Q: What does GGA-PBE give for Sn6SiO8 in P63mc (-0.5% uniaxial strain along [0001])?
A: The volume is 19.0 Å³ per atom.
In experiments on unstrained Sn6SiO8 (P63mc), the volume is 18.77 Å³/atom (diffraction).

Q: What does rigid-ion Morse (force field) give for GeSiO4 in Pmn21?
A: The volume is 8.9 Å³ per atom.